First-principles data

Formula & Symmetry & Case & Functional & Result & experiment \\
\hline
Ta-Co-Rh-Cu compound Ta4Co6RhCu & Cm & -2.4% (100) biaxial strain & DFT-PBEsol & unit-cell parameter a 8.554 Å; b 4.647 Å; c-axis lattice parameter 7.480 Å; density 13.89 g/cm³; ⟨d_NN⟩ 2.430 Å; shortest center-to-vertex distance in the Co coordination polyhedron 2.288 Å & - \\
Zn4S3Se & P3m1 & +1% uniaxial strain along [0001] & DFT (LDA) & unit-cell parameter a 3.777 Å; c-axis lattice parameter 12.54 Å; density 4.681 g/cm³; ⟨d_NN⟩ 2.311 Å; shortest center-to-vertex distance in the Se coordination polyhedron 2.371 Å; d_max from Se to its first coordination shell 2.421 Å & - \\
NaFeAs & P4/nmm & -2.4% biaxial strain in the (001) plane & DFT-PBEsol & unit-cell parameter a 3.775 Å; c-axis lattice parameter 7.025 Å; density 5.102 g/cm³; ⟨d_NN⟩ 2.502 Å; shortest center-to-vertex distance in the Fe coordination polyhedron 2.302 Å; d_max from Fe to its first coordination shell 2.302 Å & unstrained NaFeAs (tetragonal, P4/nmm): a = 3.945, c = 6.997 Å (above structural transition at 52 K) \\
L12 MnPt3 & Pm-3m & spins ferromagnetic & DFT-PBEsol & unit-cell parameter a 3.876 Å; density 18.25 g/cm³; ⟨d_NN⟩ 2.741 Å & MnPt3 (Pm-3m): a = 3.897 Å (diffraction) \\
gallium aluminum oxide GaAlO3 & Cm & +1% [010] uniaxial strain & DFT-PBE & unit-cell parameter a 12.16 Å; b 3.042 Å; c-axis lattice parameter 5.774 Å; density 4.634 g/cm³; ⟨d_NN⟩ 1.844 Å; shortest center-to-vertex distance in the O coordination polyhedron 1.790 Å & - \\
thorium chromium boride ThCr2B6 & Immm & - & DFT-r2SCAN & unit-cell parameter a 3.106 Å; b 6.554 Å; c-axis lattice parameter 8.341 Å; density 7.841 g/cm³; ⟨d_NN⟩ 1.956 Å; shortest center-to-vertex distance in the Th coordination polyhedron 2.821 Å & a = 3.158, b = 6.591, c = 8.364 Å (X-ray diffraction, on the paper's own axes) \\
cubic rubidium lead iodide & Pm-3m & - & DFT-PBEsol & unit-cell parameter a 6.230 Å; density 4.625 g/cm³; ⟨d_NN⟩ 3.373 Å & - \\
titanium vanadium oxide TiVO3 & R3c & 5 GPa & DFT-PBEsol & unit-cell parameter a 4.893 Å; c-axis lattice parameter 13.95 Å; density 5.057 g/cm³; ⟨d_NN⟩ 1.957 Å; mean distance between the vanadium site and the 6 closest atoms 1.985 Å & - \\